crystal  symmetry  case  functional  remark  result  experiment
ZrAuIn intermetallic  No. 194  -  SevenNet-0 (machine-learned potential)  -  compression modulus 101 GPa  -
Ba8La intermetallic  No. 139  -  DFT (r2SCAN)  -  density of electronic states g(E) within roughly 0.2 eV on either side of the Fermi level 1.676 states/eV per atom  -
CaRuB (calcium ruthenium boride)  No. 129  -  DFT-PBEsol  -  density of electronic states g(E) within roughly 0.4 eV on either side of the Fermi level 0.592 states/eV per atom; Voigt–Reuss–Hill shear modulus 27.84 GPa; E_Hill 67.09 GPa; C13 6.24 GPa; C33 36.92 GPa; C44 10.09 GPa  -
Ti5Ta3C4 (titanium tantalum carbide)  No. 160  -  hybrid DFT (HSE06)  -  density of electronic states g(E) within roughly 0.4 eV on either side of the Fermi level 0.450 states/eV per atom  -
Pt4S2Se3Te3  Pm  -  rev-vdW-DF2  doubtful: it includes the strain energy of another functional's geometry  formation enthalpy -0.33 eV atom⁻¹  -
Cu2SiTe3 (010) surface  No. 9  12.5 Å thick  hybrid DFT (HSE06)  doubtful: it includes the strain energy of another functional's geometry  surface energy σ 0.47 J m-2  -
Rb5ClI4  Immm  (010) surface, 10.8 Å film  WC  -  electron affinity χ 1.11 eV  -
CoPd2  I4/mmm  (001) surface, 5.5 Å film  r2SCAN+rVV10  -  density of electronic states g(E) within roughly 0.2 eV on either side of the Fermi level 0.554 states/eV per atom; spin polarisation near the Fermi level -38.03 %; largest local magnetic moment (spin contribution) 2.270 μB  -
TiPt3Se8 (titanium platinum selenide)  No. 164  neutral selenium monovacancy (site 3 of 4), relative to the pure elements, supercell of 36 atoms  rVV10  -  energy of formation 1.98 eV  -
Mg3PtAl3Ge2 (magnesium platinum aluminum germanide)  No. 189  -  DFT-PBEsol  -  minimum optical phonon frequency ω_min at the Γ point (imaginary modes negative) 104.2 cm⁻¹  -
Ni3AgSn2Sb (nickel silver tin antimonide)  No. 8  (010) face, 4.1 Å thick  DFT (LDA)  doubtful: it includes the strain energy of another functional's geometry  surface energy σ 1.20 J m-2  -
Mg13Ag2 intermetallic  No. 2  lithium incorporated on the silver sublattice, sublattice concentration 1/6  DFT (r2SCAN)  -  lattice parameter a 5.871 Å; lattice parameter b 7.564 Å; c-axis length 8.024 Å; average of the 9 shortest interatomic distances from the doping site 2.989 Å; relative change in volume per atom 0.368 %  -
Ta3W3B4  C2  neutral B vacancy (site 3 of 3), 30-atom cell, from the pure elements  DFT-PBEsol  -  energy of formation 2.32 eV  -
Pd2In intermetallic  No. 62  gold incorporated on the palladium sublattice (site 1 of 2), sublattice concentration 1/16  DFT (LDA)  doubtful: it includes the strain energy of another functional's geometry  substitution energy E_sub 0.32 eV  -
hcp Co  No. 194  calcium at a substitutional site, sublattice concentration 1/36  DFT-PBEsol  -  lattice parameter a 2.479 Å; c-axis length 4.017 Å; average of the 12 shortest interatomic distances from the doping site 2.587 Å; relative change in volume per atom 2.910 %  -
Rb2PdI6  Fm-3m  -  hybrid DFT (HSE06)  -  theoretical band-gap energy 0.57 eV  -
Te4O6Cl3F  P1  -  r2SCAN+D3(BJ)  -  formation enthalpy -1.14 eV atom⁻¹  -
ordered Mg0.2Cd0.8S  No. 160  -  DFT (r2SCAN)  -  average electron effective mass 0.18 m_e  -
CaMgF4  I41md  -  PET-OMat-S+D3(BJ) (machine-learned potential)  -  ΘD (elastic) 397.7 K  -
Pt4Pd5Zn intermetallic  No. 47  -  PET-MAD-S 1.6 (machine-learned potential)  -  atomic volume 14.9 Å3/atom  -
Ag3Cu7 intermetallic  No. 166  manganese incorporated on the copper sublattice (site 1 of 4), Mn doping level: 14.3%  DFT-PBEsol  -  density of electronic states g(E) within roughly 0.4 eV on either side of the Fermi level 0.426 states/eV per atom; spin polarisation near the Fermi level -14.65 %; net spin magnetisation per cell 3.238 μB; largest local magnetic moment (spin contribution) 3.085 μB  -
Pd3Pt3AlIn  C2/m  -  optB86b-vdW  -  atomic volume 15.5 Å3/atom  -
Sr3NaSb2H (100) surface  No. 71  9.4 Å thick  hybrid DFT (HSE06)  -  electron affinity χ 2.06 eV  -
RuRh4Al5 intermetallic  No. 123  (110) face, 8.4 Å thick  DFT (LDA)  doubtful: it includes the strain energy of another functional's geometry  surface energy σ 2.41 J m-2  -
Zr2Nb2WC5 (zirconium niobium tungsten carbide)  No. 8  neutral carbon monovacancy (site 2 of 5), relative to the pure elements, supercell of 30 atoms  TM  doubtful: it includes the strain energy of another functional's geometry  energy of formation 0.35 eV  -
VW3CN3  P3m1  (11-20) surface, 7.1 Å film  DFT (r2SCAN)  -  density of electronic states g(E) within roughly 0.2 eV on either side of the Fermi level 0.411 states/eV per atom  -
PdF4  I41md  -  DFT (LDA)  -  atomic volume 11.6 Å3/atom  PdF4 (Fdd2): volume 12.57 Å³/atom (diffraction)
CoRaO6At  No. 149  -  PET-MAD-S 1.6 (machine-learned potential)  -  C44 40.11 GPa; ν (Hill average) 0.303; longitudinal sound speed in the polycrystalline material 4.419 km s⁻¹; polycrystalline shear wave velocity 2.349 km s⁻¹; ΘD (elastic) 313.8 K  -
RuB2 (ruthenium boride)  -  (110)-cut slab, thickness ≈ 7 Å, C substituted for the outermost B  DFT-PBEsol  -  density of electronic states g(E) within roughly 0.2 eV on either side of the Fermi level 0.359 states/eV per atom  -
CsPbAs (cesium lead arsenide)  No. 160  (010) face, 6.5 Å thick  DFT-PBEsol  -  ionisation energy 3.18 eV  -
La2MoO5  I4/m  Fe substituting for Mo, 1 in 4  DFT (r2SCAN)  -  theoretical widest gap in the density of states around EF 0.588 eV; theoretical HOMO-LUMO energy gap ΔEHL 0.000 eV  -
VCl3 (vanadium chloride)  No. 12  free-standing 2D crystal, 2 layers thick  HSE06+D3(BJ)  doubtful  theoretical band-gap energy 2.60 eV  VCl3 (R-3): band gap 2.08 eV (film, 1 layer, 4.3 K, scanning tunnelling spectroscopy)